| compound | symmetry | case | method | volume [Å3/atom] | measured |
|---|---|---|---|---|---|
| Mo2AsP | Pmm2 | 2 + 2 superlattice | MACE-MPA-0 (machine-learned potential) | 15.1 | - |
| TaRhAu | I4mm | - | r2SCAN | 16.3 | - |
| Ta<sub>2</sub>NbMo<sub>3</sub> intermetallic | C2/m | - | r2SCAN | 16.7 | - |
| Hf<sub>3</sub>Au intermetallic | P4/mmm | - | r2SCAN | 20.6 | - |
| TiSe<sub>2</sub> (titanium selenide) | Fd-3m | - | PBEsol | 21.1 | TiSe2 (P-3m1): volume = 21.80 Å³/atom (diffraction) |
| Ir<sub>4</sub>GaSn<sub>2</sub>Pb intermetallic | P-6m2 | superlattice period 1 + 1 | r2SCAN | 19.2 | - |
| MoPdCoNiGe2 | P4mm | superlattice, 2/2 stacking | r2SCAN | 13.5 | - |
| Ga2TeSSe | No. 9 | - | PBEsol | 28.3 | - |
| Co<sub>3</sub>Cu intermetallic | Imm2 | - | EAM (force field) | 11.3 | - |
| TaNbPd intermetallic | P4/nbm | superlattice period 2 + 2 | SevenNet-l3i5 (machine-learned potential) | 17.9 | - |
| Zr<sub>4</sub>CoRh intermetallic | P4/mmm | superlattice period 1 + 1 | MACE-MPA-0 (machine-learned potential) | 19.1 | - |
| Zn<sub>2</sub>RbCsSbP | P-3m1 | superlattice period 2 + 2 | r2SCAN | 31.4 | - |
| A15 V3Pd | Pm-3n | - | r2SCAN | 13.7 | volume = 14.07 Å³/atom (diffraction) |
| CdCaSi<sub>2</sub>O<sub>6</sub> | P4/mmm | superlattice period 2 + 2 | MACE-MPA-0 (machine-learned potential) | 9.4 | - |
| HfPd<sub>2</sub>Cu intermetallic | P4/mmm | - | PBEsol | 15.2 | - |
| MoBO4 | No. 82 | - | r2SCAN | 14.1 | - |